DFT results

Ba$_2$As (I4/mmm) (biaxial ε$_∥$ = -1.5%, (100) plane) was studied in optB88-vdW, where its density of states N(E) averaged over approximately E$_F$ ± 0.2 eV equals 0.604 states/eV per atom.

Al4SbAs3 (P21) was studied in HSE06 hybrid DFT, where its cell volume per atom equals 22 Å³ per atom.

Within r²SCAN-L, WNb$_3$O$_8$ (Pm-3m) (under uniaxial strain of +2.4% in the [111] direction) is found to have a cell volume per atom of 10 Å³ per atom.

SnZnSc$_2$O$_6$ (R3) (under uniaxial strain of +1% in the [0001] direction) was studied in G0W0+BSE, where its refractive index at λ = 589 nm from the Bethe–Salpeter equation equals 2.115.

Cs2AgCl7 (I4/mmm) was studied in MACE-MPA-0 (machine-learned potential), where its elastic constant C$_{44}$ equals 1.96 GPa and its Poisson's ratio from the Hill-averaged bulk and shear moduli equals 0.310.

Within PET-MAD-S 1.6 (machine-learned potential), AgC$_2$N$_3$ (Pnma) (under uniaxial strain of -3% in the [001] direction) is found to have a cell volume per atom of 14 Å³ per atom. As measured, unstrained AgC2N3 (Pnma) has a volume of 14.53 Å³/atom (diffraction).

CoTaGe (P4/nmm) (under uniaxial strain of +0.75% in the [001] direction) was studied in r2SCAN meta-GGA, where its cell volume per atom equals 14 Å³ per atom.

B$_2$PSb (R3m) was studied in r2SCAN meta-GGA, where its cell volume per atom equals 15 Å³ per atom.

ordered HgSe$_{0.75}$S$_{0.25}$ (Amm2) (under 4 GPa pressure) was studied in DFT (PBEsol), where its computed band-gap energy equals 0.0 eV.

PbAlMn (I4mm) was studied in LDA+SOC, where its total magnetic moment per atom equals 1.0 μ_B/atom.

Within vdW-DF3-opt1, MgY2Cu (Cmmm) is found to have a cell volume per atom of 23 Å³ per atom.

Within HSE06 hybrid DFT, AgIn$_3$Au$_2$ (P-4m2) is found to have a lowest ω$_{opt}$(Γ) (< 0 if imaginary) of 45.88 1/cm.

Y$_2$Se$_3$ (C2/m) (biaxial ε$_∥$ = -1.5%, (001) plane) was studied in HSE06 hybrid DFT, where its lowest ω$_{opt}$(Γ) (< 0 if imaginary) equals 77.29 1/cm.

SnZrS$_4$ (P-3m1) (superlattice with 2/2 periodicity) was studied in r²SCAN+D3(BJ), where its average lattice thermal conductivity at room temperature equals 9.675 W/mK, its lattice thermal conductivity perpendicular to the c axis at room temperature equals 13.85 W/mK, its phonon thermal conductivity along the c-axis at room temperature equals 1.321 W/mK and its isotropic average of the lattice thermal conductivity tensor at room temperature in the absence of isotopic disorder equals 9.886 W/mK.

SnAuAg$_4$ (C2) (under uniaxial strain of -3.6% in the [001] direction) was studied in PET-MAD-S 1.6 (machine-learned potential), where its E(ε) − E(0) equals 6.413 meV atom⁻¹ and its tension-positive uniaxial stress equals -2.925 GPa.

ordered Mg$_{0.25}$Cd$_{0.25}$Zn$_{0.5}$S (I-42m) was studied in vdW-DF2, where its cell volume per atom equals 24 Å³ per atom.

Ag$_2$Mg$_2$Ca (I4/mmm) was studied in DFT (PBEsol), where its cell volume per atom equals 23 Å³ per atom.

SnZr$_2$S$_2$Se$_4$ (P3m1) was studied in rVV10, where its lowest ω$_{opt}$(Γ) (< 0 if imaginary) equals 21.28 1/cm.

Within r²SCAN-L, ordered Ba$_{0.5}$Sr$_{0.5}$WO$_4$ (I-4) is found to have a cell volume per atom of 16 Å³ per atom.

TiMo7 (P4/mmm) was studied in SevenNet-0 (machine-learned potential), where its formation energy from the elements equals -0.1 eV per atom.

Ag$_2$Sr$_4$N (I4/mmm) was studied in DFT (PBEsol), where its ρ(300 K) equals 32 micro-ohm cm.

LiYS2 (P4/mmm) was studied in GW (G₀W₀@r²SCAN), where its computed band-gap energy equals 1.8 eV.

Within DFT (PBEsol), ZnBr$_3$ (C2) is found to have a formation energy from the elements of -0.8 eV per atom.

Within Stillinger-Weber (force field), CdHgZn2S4 (P-42m) is found to have an elastic constant C$_{44}$ of 25.96 GPa, a Poisson's ratio from the Hill-averaged bulk and shear moduli of 0.337, a speed of sound (longitudinal, polycrystalline) of 4.590 km s⁻¹, a transverse acoustic velocity v$_T$ in polycrystalline form of 2.274 km s⁻¹ and a θ$_D$^el of 270.2 K.

SiCl$_3$ (R-3) was studied in HSE06+D3 (remark: without LO-TO splitting), where its highest phonon wavenumber at q = 0 (without LO–TO splitting) equals 621 1/cm.

Within optB86b-vdW, LaCoNiAs2 (I-4m2) (-3% uniaxial strain along [001], other dimensions held) is found to have a density of states N(E) averaged over approximately E$_F$ ± 0.2 eV of 0.860 states/eV per atom, a spin polarisation in the vicinity of the Fermi level of -37.51 %, a maximum site-projected spin moment of 0.393 μB, an E(ε) − E(0) of 6.588 meV atom⁻¹ and a tension-positive uniaxial stress of -4.425 GPa.

Within r2SCAN meta-GGA, ordered Al$_{0.25}$Sc$_{0.25}$In$_{0.5}$N (R-3m) (remark: doubtful: two programs disagree under PBEsol) is found to have a CBM effective mass of 0.56 m_e.

Within PET-OMat-S (machine-learned potential), MoSi2-type Ti2Pd (I4/mmm) (-3% biaxial strain in the (100) plane) is found to have a cell volume per atom of 16 Å³ per atom. When unstrained Ti2Pd (I4/mmm) is measured, the volume is 16.00 Å³/atom (diffraction).

Within HSE06 hybrid DFT, full-Heusler SnCo$_2$Sc (remark: doubtful; without LO-TO splitting) is found to have a highest phonon wavenumber at q = 0 (without LO–TO splitting) of 259 1/cm.

Within r2SCAN meta-GGA, PdNa$_2$H$_4$ (I4/mmm) is found to have a cell volume per atom of 13 Å³ per atom.

ZrPbP$_2$O$_8$ (P-3m1) (at the lattice parameters of BaZrP$_2$O$_8$) was studied in DFT-LDA, where its lowest ω$_{opt}$(Γ) (< 0 if imaginary) equals -84.85 1/cm.

ordered Sn$_{0.8}$Ge$_{0.2}$Te (I4) was studied in r²SCAN+rVV10, where its harmonic mean of the directional hole effective masses equals 0.124 m_e.